* MoWSe4 in P-6m2, As substituting for Se (next to 3 W), 1 in 16: rev-vdW-DF2 theoretical maximum gap around the Fermi energy 0.477 eV, theoretical HOMO-LUMO energy gap ΔE_HL 0.000 eV; vs measured: Mo0.5W0.5Se2 (monolayer, P63/mmc): optical gap = 1.57 eV (monolayer, 300 K, photoluminescence)
* SiGe₃S₈ in C2, Va_{S}⁰ defect (site 3 of 4), periodic cell with 24 atoms: HSE06@PBE theoretical maximum gap around the Fermi energy 2.046 eV, theoretical HOMO-LUMO energy gap ΔE_HL 2.046 eV
* Pb2Si3C5 in C2, neutral C vacancy (site 2 of 3), 30-atom cell: HSE06@PBE theoretical maximum gap around the Fermi energy 1.012 eV, theoretical HOMO-LUMO energy gap ΔE_HL 0.479 eV
* Ga5BP6 in P3m1, neutral B-on-Ga antisite (site 2 of 5), 36-atom cell: PBEsol+D3(BJ) theoretical maximum gap around the Fermi energy 0.488 eV, theoretical HOMO-LUMO energy gap ΔE_HL 0.488 eV
* dolomite CaMgC₂O₆, Al_{C} defect, site fraction 1/8: vdW-DF-C09 theoretical maximum gap around the Fermi energy 4.430 eV, theoretical HOMO-LUMO energy gap ΔE_HL 0.164 eV
* zinc-blende aluminum monophosphide in F4̄3m, Al_{P}⁰ defect, periodic cell with 32 atoms: HSEsol theoretical maximum gap around the Fermi energy 0.416 eV, theoretical HOMO-LUMO energy gap ΔE_HL 0.000 eV, total magnetization of the cell 2 Bohr magnetons, max. atomic spin moment m_s 0.185 Bohr magnetons; vs measured: undoped AlP (zincblende, F-43m): band gap = 2.45 eV (298 K, indirect)
* KInTe₂ in I4/mcm, Ti_{In} defect, site fraction 1/8: HSE (remark: doubtful) theoretical maximum gap around the Fermi energy 1.538 eV
* α-trisilicon tetranitride, S_{N} defect (site 3 of 4), site fraction 1/16: WC theoretical maximum gap around the Fermi energy 2.313 eV, theoretical HOMO-LUMO energy gap ΔE_HL 0.432 eV; vs measured: undoped Si3N4 (P31c): optical gap = 5.6 eV (powder, diffuse reflectance edge)
* In₂GaN₃ in P3m1, Zn_{In} defect (site 1 of 2), site fraction 1/8: r²SCAN theoretical maximum gap around the Fermi energy 0.344 eV, theoretical HOMO-LUMO energy gap ΔE_HL 0.000 eV
* MnO in R-3m, under +4.5% of biaxial strain in the (0001) plane: HSEsol theoretical maximum gap around the Fermi energy 2.569 eV, theoretical HOMO-LUMO energy gap ΔE_HL 2.569 eV, max. atomic spin moment m_s 4.284 Bohr magnetons; vs measured: unstrained MnO (Fm-3m): band gap = 3.7 eV; unstrained MnO (NaCl type, rhombohedrally distorted, R-3m): ordered moment = 4.7 μB (for Mn)
* Sn2GeSeTe2 in P3m1, neutral Ge vacancy, 24-atom cell: r²SCAN theoretical maximum gap around the Fermi energy 0.578 eV, theoretical HOMO-LUMO energy gap ΔE_HL 0.000 eV
* wurtzite magnesium monoxide, Liᵢ⁰ defect, periodic cell with 48 atoms: optB88-vdW theoretical maximum gap around the Fermi energy 3.562 eV, theoretical HOMO-LUMO energy gap ΔE_HL 0.000 eV; vs measured: undoped MgO (Fm-3m): band gap = 7.7 eV (approximate)
* aluminium nitride in Fm3̄m, In_{Al} defect, site fraction 1/16: rSCAN theoretical maximum gap around the Fermi energy 4.924 eV, theoretical HOMO-LUMO energy gap ΔE_HL 4.924 eV; vs measured: undoped AlN (P63mc): band gap = 6.02 eV
* α-BiB3O6 in C2, Sn substituting for B (3-fold site), 1 in 12: r²SCAN theoretical maximum gap around the Fermi energy 1.852 eV, theoretical HOMO-LUMO energy gap ΔE_HL 1.233 eV; vs measured: undoped BiB3O6 (C2): band gap = 4.55 eV (single crystal)
* Sn₂GeSi₅ in Amm2, Va_{Sn}⁰ defect (next to 4 Si), periodic cell with 32 atoms: HSE (remark: doubtful: the cell, or its vacuum, may be too small for this result) theoretical maximum gap around the Fermi energy 0.434 eV, theoretical HOMO-LUMO energy gap ΔE_HL 0.434 eV
* potassium chloropalladite in P4/mmm: HSE06@PBE (remark: doubtful) theoretical maximum gap around the Fermi energy 2.986 eV; vs measured: optical gap = 1.83 eV (single crystal, 8 K, optical absorption)
* In3GaSe2S2 in P3m1, Zn substituting for Ga, under -3% of biaxial strain in the (0001) plane, 1 in 4: PBE+D3(BJ) (remark: doubtful: the moment doesn't fit the electron count, so bands are partly filled on this k-mesh) theoretical maximum gap around the Fermi energy 0.971 eV, theoretical HOMO-LUMO energy gap ΔE_HL 0.000 eV
* trigonal lithium metaniobate, Hg_{Li} defect, site fraction 1/8: LAK theoretical maximum gap around the Fermi energy 3.279 eV, theoretical HOMO-LUMO energy gap ΔE_HL 0.000 eV; vs measured: undoped LiNbO3 (R3c): band gap = 4.19 eV (ultraviolet reflectivity)
* dialuminum triselenide in Cc, I_{Se} defect (site 1 of 3), site fraction 1/18: PBE+D3(BJ) theoretical maximum gap around the Fermi energy 1.694 eV, theoretical HOMO-LUMO energy gap ΔE_HL 0.000 eV; vs measured: undoped Al2Se3 (α, monoclinic, Cc): band gap = 3.1 eV
* SrCu₂O₂ in Fddd: PBE+U theoretical maximum gap around the Fermi energy 1.988 eV, theoretical HOMO-LUMO energy gap ΔE_HL 1.988 eV; vs measured: SrCu2O2 (tetragonal, I41/amd): band gap = 3.3 eV (direct)
* hafnium(IV) selenide in P3̄m1, Va_{Hf}⁰ defect, 27-atom supercell at -1.5% (0001) epitaxial strain: optB88-vdW theoretical maximum gap around the Fermi energy 0.347 eV, theoretical HOMO-LUMO energy gap ΔE_HL 0.000 eV; vs measured: undoped HfSe2 (P-3m1): band gap = 1.24 eV (300 K, transmittance and thermoreflectance)
* zinc-blende hafnium(IV) carbide: HSE03 theoretical maximum gap around the Fermi energy 0.787 eV, theoretical HOMO-LUMO energy gap ΔE_HL 0.787 eV
* HfSnSi₂O₈ in I4̄m2: HSE theoretical maximum gap around the Fermi energy 4.679 eV, theoretical HOMO-LUMO energy gap ΔE_HL 4.679 eV
* 4H-carborundum, P_{C} defect (site 1 of 2), site fraction 1/16: GGA-PBE theoretical maximum gap around the Fermi energy 1.000 eV, theoretical HOMO-LUMO energy gap ΔE_HL 0.000 eV; vs measured: undoped SiC (4H, P63mc): band gap = 3.23 eV (approximate)
* Mg₂Zn₃O₅ in R3m, N_{O} defect (site 4 of 5), doped with 20% nitrogen: PBEsol+U theoretical maximum gap around the Fermi energy 0.812 eV, theoretical HOMO-LUMO energy gap ΔE_HL 0.000 eV; vs measured: Zn0.6Mg0.4O (alloy, wurtzite, P63mc): optical gap = 4.35 eV (film, 298 K, approximate, excitonic absorption edge, barrier layers, optical transmittance)
* MgZnO₂ in Pm, N_{O} defect (site 6 of 8), doped with 12.5% nitrogen: GGA-PBE theoretical maximum gap around the Fermi energy 0.735 eV, theoretical HOMO-LUMO energy gap ΔE_HL 0.000 eV; vs measured: Mg0.5Zn0.5O (alloy): band gap = 4.5 eV (film)
* GeSiO₄ in P2₁/c, Sb_{Si} defect, site fraction 1/6: LDA theoretical maximum gap around the Fermi energy 1.745 eV, theoretical HOMO-LUMO energy gap ΔE_HL 0.000 eV
* WMoSe₃Te in P3m1: HSE theoretical maximum gap around the Fermi energy 1.004 eV, theoretical HOMO-LUMO energy gap ΔE_HL 1.004 eV
* elemental selenium in P3₁21: PBE0@PBE theoretical maximum gap around the Fermi energy 1.640 eV, theoretical HOMO-LUMO energy gap ΔE_HL 1.640 eV; vs measured: band gap = 1.8 eV (298 K)
* Sn₃Ge₂SiN₈ in C2/m, In_{Sn} defect (6-fold site), site fraction 1/6: HSE03 theoretical maximum gap around the Fermi energy 1.145 eV, theoretical HOMO-LUMO energy gap ΔE_HL 0.000 eV, total magnetization of the cell 1 Bohr magnetons, max. atomic spin moment m_s 0.153 Bohr magnetons
* ZrSn₂S₆ in P3̄m1, Hf_{Zr} defect, site fraction 1/4: PBE0 theoretical maximum gap around the Fermi energy 2.402 eV, theoretical HOMO-LUMO energy gap ΔE_HL 2.402 eV
* magnesium titanium trioxide, As_{O} defect in a sheet, site fraction 1/18: HSE theoretical maximum gap around the Fermi energy 2.103 eV, theoretical HOMO-LUMO energy gap ΔE_HL 2.103 eV, total magnetization of the cell 1 Bohr magnetons, max. atomic spin moment m_s 0.387 Bohr magnetons